DFT results

1. anticotunnite lithia: optB88-vdW computed minimum direct band gap 6.013 eV
2. monoclinic Pd6Ni [C2/m]: MACE-MPA-0 (machine-learned potential) B_0 152 GPa
3. hexagonal Hf3Zr3GeSi2 [P-62m], cell parameters taken from Hf3Ti3GeSi2: r2SCAN+SOC DOS within ~0.2 eV of E_F 0.667 states/eV per atom
4. orthorhombic ErB2C [Pmma]: HISS computed band gap 0.00 eV
5. tetragonal CsKCa2Bi2 [P4mm]: LDA+SOC volume 39.7 Å³ per atom
6. orthorhombic TaWIr3Co3 [Amm2]: r2SCAN DOS within ~0.2 eV of E_F 0.352 states/eV per atom, spin polarization around the Fermi energy -11.43 %, maximum local spin moment 1.300 μ_B
7. Ga4NP3 [P3m1]: r2SCAN volume 18.0 Å³ per atom
8. trigonal Ag2Si3 [P-3m1]: r2SCAN E_form 0.45 eV/atom
9. orthorhombic FePt2B [Pnma]: PBEsol magnetic moment per atom 0.70 μ_B/atom
10. InGaS2Se [Cmc21]: MACE-MPA-0+D3(BJ) (machine-learned potential) volume 23.0 Å³ per atom
11. tetragonal VFeCoGa [P4_222]: MACE-MPA-0 (machine-learned potential) polycrystalline shear modulus in the Voigt-Reuss-Hill approximation 86.47 GPa, VRH Young's modulus 226.1 GPa, highest Γ-point phonon frequency of the simulation cell 286.3 1/cm, ΔE vs. F-43m order -28.90 meV atom⁻¹, Hill-averaged Poisson ratio 0.307, polycrystalline P-wave velocity 6.132 km s⁻¹
12. rhombohedral Rb2CaSe2O8 [R-3m], -2.25% (0001) biaxial strain, out-of-plane dimension fixed: vdW-DF-C09 hole conductivity effective mass (directional harmonic mean) 4.481 m_0
13. orthorhombic In4AlP4Sb [Imm2]: PBEsol strong-absorption onset (α = 10 μm⁻¹) 1.932 eV, optical reflectance for 589 nm light 37.75 %, refractive index at 589 nm 4.082, extinction coefficient k at 589 nm 0.637, refractive index at 193 nm 1.031, extinction coefficient k at 193 nm 2.359
14. tetragonal LaNiRhSn2 [P4/nmm]: PET-OMat-S (machine-learned potential) volume 21.2 Å³ per atom
15. In3Ga5Sb5As3 [Pmm2]: r2SCAN E_form -0.27 eV/atom
16. monoclinic BaSrLaTaO6 [Cm]: rMS-RPBEl strong-absorption onset (α = 10 μm⁻¹) 4.718 eV, optical reflectance for 589 nm light 13.69 %, refractive index at 589 nm 2.175, extinction coefficient k at 589 nm 0.000, refractive index at 193 nm 2.366, extinction coefficient k at 193 nm 1.274
17. tetragonal Ti7Bi [I4/mmm], (110)-plane biaxial strain: -3%: r2SCAN unit-cell parameter a 4.052 Å, unit-cell parameter c 16.95 Å, ρ 6.497 g/cc, average nearest-neighbor distance ⟨d_NN⟩ 2.796 Å, minimum first-shell distance around Bi 2.796 Å, maximum first-shell bond length around bismuth 3.025 Å
18. tetragonal Mg2Zr2PdAuIn2 [P-4m2]: PBEsol volume 19.3 Å³ per atom
19. orthorhombic Cs6O2ClBr [Cmmm]: r2SCAN E_form -1.52 eV/atom
20. trigonal In3Al3N5Sb [P3m1]: r2SCAN volume 15.4 Å³ per atom
21. monoclinic Ba2LaIrO6 [C2/m]: HSE06 magnetic moment per atom 0.20 μ_B/atom
22. monoclinic Sc3S4 [C2/m]: PET-OMat-S (machine-learned potential) B_0 62 GPa
23. rhombohedral MnSe2 (manganese diselenide) [R-3m], cell parameters taken from MnS2: HSE06 computed band gap 0.00 eV
24. rhombohedral La4Sn3 [R-3]: PET-OMAD-S (machine-learned potential) (remark: doubtful: it relaxed to a cell whose proportions differ from the given one's by over 8%) E_form -0.76 eV/atom
25. Al2Cu [I41/amd]: r2SCAN-L volume 14.8 Å³ per atom; vs lab value: Al2Cu (I4/mcm): volume = 14.96 Å³/atom (diffraction)
26. orthorhombic Mo2CuCo5 [Amm2]: r2SCAN refractive index at 193 nm 0.987, extinction coefficient k at 193 nm 2.260
27. tetragonal Li2MgCdP2 [P-4m2]: PBEsol+D3(BJ) conduction-band effective mass 0.31 m_0
28. orthorhombic Nb4RhCu [Cmmm]: PET-MAD-S 1.6 (machine-learned potential) B_0 178 GPa
29. cubic Sr2ZrPdO6 [Fm-3m]: PBEsol computed band gap 1.36 eV
30. monoclinic Cd5ZnS4TeSe [Pm]: PET-MAD-S 1.6 (machine-learned potential) E_form -0.77 eV/atom
31. monoclinic Ti2CdI4 [C2/m]: PBEsol polycrystalline shear modulus in the Voigt-Reuss-Hill approximation 9.35 GPa, VRH Young's modulus 23.08 GPa, Hill-averaged Poisson ratio 0.234, polycrystalline P-wave velocity 2.263 km s⁻¹, transverse elastic wave velocity in the polycrystal 1.333 km s⁻¹, elastic Debye temperature θ_D 138.1 K
32. tetragonal MnFe2PdPt2 [P4mm]: LDA (remark: not the ground state) magnetic moment per atom 1.77 μ_B/atom